Computed values

Task: estimate the optB86b-vdW result for ScAlN2 (space group P-4m2).
Answer: volume 12 Å³/atom

Q: What does DFT (PBEsol) give for Pt$_2$Ga$_2$Al (space group P$\bar{3}$m1, trigonal)?
A: The volume is 16 Å³/atom.

Q: What does r2SCAN meta-GGA give for Zr4RhGe (space group I422)?
A: The volume is 20 Å³/atom.

Task: estimate the DFT (PBEsol) result for Ti$_3$Ir$_2$NiGa$_3$ (space group P$\bar{6}$2m, hexagonal).
Answer: volume 14 Å³/atom

Task: estimate the r2SCAN meta-GGA result for Ti$_2$Sn (space group I4/mmm, tetragonal).
Answer: volume 18 Å³/atom
Experiment gives Ti2Sn (P63/mmc) a volume of 17.81 Å³/atom (diffraction).

Task: estimate the HSE06 hybrid DFT result for Ir$_4$CuAuZn$_6$ (space group C2/m, monoclinic).
Answer: volume 14 Å³/atom

Q: What does Stillinger-Weber (force field) give for Cd3Zn2S2Se3 (space group R3m)?
A: The volume is 24 Å³/atom.

Q: What does r2SCAN+D3(BJ) give for MgZn2S2Se (space group Imm2)?
A: The volume is 21 Å³/atom.

Q: What does r2SCAN meta-GGA give for TaIrO$_4$ (space group C2/m, monoclinic)?
A: The volume is 13 Å³/atom.

Q: What does DFT (PBEsol) give for Ca$_2$H$_3$Br (space group P$\bar{3}$m1, trigonal)?
A: The volume is 14 Å³/atom.

Q: What does r2SCAN+D3(BJ) give for ZrPtSe$_3$Te (space group Cm, monoclinic)?
A: The volume is 25 Å³/atom.

Q: What does PET-OMat-S (machine-learned potential) give for Cu$_3$AlGa$_2$Te$_6$ (space group P31m, trigonal)?
A: The volume is 28 Å³/atom.

Task: estimate the BEEF-vdW result for TiMoS$_4$ (space group Cm, monoclinic).
Answer: volume 20 Å³/atom

Task: estimate the DFT (PBEsol) result for Nb$_2$V$_3$Ru$_3$ (space group Cmmm, orthorhombic).
Answer: volume 14 Å³/atom

Task: estimate the Stillinger-Weber (force field) result for Hg3Se2Te (space group P31m).
Answer: volume 30 Å³/atom

Task: estimate the r2SCAN meta-GGA result for TiCo$_4$Au (space group F$\bar{4}$3m, cubic) (remark: doubtful).
Answer: volume 13 Å³/atom

Task: estimate the r2SCAN meta-GGA result for CrZn3Ir5 (space group Imm2).
Answer: volume 14 Å³/atom

Task: estimate the PET-OMat-S (machine-learned potential) result for Pt$_{10}$CdSbSi$_2$ (space group I4/mmm, tetragonal).
Answer: volume 16 Å³/atom

Q: What does DFT (PBEsol) give for Pb$_2$CdSe$_3$ (space group P$\bar{3}$m1, trigonal)?
A: The volume is 26 Å³/atom.

Q: What does SevenNet-0 (machine-learned potential) give for Nd2Bi3SbO8I2 (space group I4mm)?
A: The volume is 19 Å³/atom.

Task: estimate the optPBE-vdW result for HfZrNb$_2$Sn$_2$ (space group Fmm2, orthorhombic).
Answer: volume 21 Å³/atom

Task: estimate the SevenNet-0 (machine-learned potential) result for Sn4C2PSe (space group Amm2).
Answer: volume 19 Å³/atom

Task: estimate the r2SCAN meta-GGA result for K$_3$NaAg$_2$SbBi (space group Pm, monoclinic).
Answer: volume 33 Å³/atom

Task: estimate the SevenNet-l3i5 (machine-learned potential) result for Zr$_5$Te$_4$ (space group I4/m, tetragonal).
Answer: volume 26 Å³/atom
Measurements on it find a volume of 24.74 Å³/atom (293 K, diffraction).

Q: What does HSEsol give for Hf$_2$RePt (space group Cmmm, orthorhombic)?
A: The volume is 17 Å³/atom.

Task: estimate the DFT (PBEsol) result for MgAg2Cu (space group I4/mmm).
Answer: volume 16 Å³/atom

Q: What does r2SCAN meta-GGA give for Ba$_2$SrIn$_2$As$_4$ (space group C2/m, monoclinic)?
A: The volume is 30 Å³/atom.

Task: estimate the SOGGA result for Pt$_4$Cu$_3$AgBi$_8$ (space group P$\bar{3}$m1, trigonal).
Answer: volume 22 Å³/atom

Q: What does EAM (force field) give for MoPt$_3$Cu$_2$ (space group P4/mmm, tetragonal)?
A: The volume is 14 Å³/atom.

Q: What does SevenNet-0 (machine-learned potential) give for Sc$_3$Pd$_2$Al$_3$Ga (space group P$\bar{6}$, hexagonal)?
A: The volume is 18 Å³/atom.

Task: estimate the optB88-vdW result for Cs$_4$Bi$_2$O$_5$ (space group Cm, monoclinic).
Answer: volume 28 Å³/atom

Task: estimate the MACE-MPA-0 (machine-learned potential) result for BaZn2Al (space group R3m).
Answer: volume 26 Å³/atom